Calculated properties

At the PBE level, Ba4Ta2O9 (P63/m) (-2.4% biaxial strain in the (0001) plane) shows a calculated electronic band gap of 4.12 eV.
At the HSE06@PBE level, LiPSr (#189) shows a calculated electronic band gap of 2.16 eV.
In experiments on unstrained Ge2LiN3 (Cmc21), the band gap is 4.16 eV. According to HSEsol, Ge2LiN3 (#36) (lattice fixed to that of LiSi2N3) has a calculated electronic band gap of 4.97 eV.
According to PBEsol, μ-Co6Nb7 (uniaxial strain ε = +1% along [0001]) has a calculated electronic band gap of 0.00 eV.
According to PBEsol, HgNO3 (mercury(I) nitrate) (#160) has a calculated electronic band gap of 0.00 eV.
According to GW (G0W0 from PBE), GeSi2 (#12) (uniaxial strain ε = +2.4% along [100]) has a calculated electronic band gap of 0.82 eV.
According to r2SCAN, GaAl5Sb6 (Pmm2) has a calculated electronic band gap of 1.28 eV.
According to LDA, Ta2W3N5 (Cm) (+3% biaxial strain in the (010) plane) has a calculated electronic band gap of 0.00 eV.
In the lab, KF (Fm-3m) shows a band gap of 10.8 eV. According to PBEsol, KF (potassium fluoride) (#225) has a calculated electronic band gap of 6.19 eV.
In the lab, Ag3Sb (phase not stated) shows a band gap of 0 eV (metallic, no gap). According to optB88-vdW, Ag3Sb (Pmm2) has a calculated electronic band gap of 0.00 eV.
Experiment gives Hf0.5Ti0.5O2 (orthorhombic, Pbcn) an optical gap of 3.42 eV (film, annealed, indirect allowed transition, XPS Hf:Ti 0.38:0.62, optical absorption). According to revPBE, ordered Hf0.5Ti0.5O2 (#119) (biaxial ε_∥ = -2.4%, (001) plane) has a calculated electronic band gap of 2.42 eV.
Experiment gives BaZr0.5Ti0.5O3 (alloy, Pm-3m) a band gap of 3.3 eV (diffuse reflectance). According to GW (G0W0 from PBEsol), ordered BaZr0.5Ti0.5O3 (#99) has a calculated electronic band gap of 4.01 eV.
According to HSE06@PBE, Ge2HfSiN4O2 (P1) (+1% uniaxial strain along [010]) has a calculated electronic band gap of 4.19 eV.
According to HSE06@PBE, a sheet of Hf2S3Se3Zr (uniaxial Δa/a_0 = +1%, with a the shortest lattice vector) has a calculated electronic band gap of 1.59 eV.
According to PBE, BaCa2OPb (#123) (biaxial ε_∥ = +0.5%, (100) plane) has a calculated electronic band gap of 0.00 eV.
According to HSE06, Cd4GeSiO8 (I-4) has a calculated electronic band gap of 2.92 eV.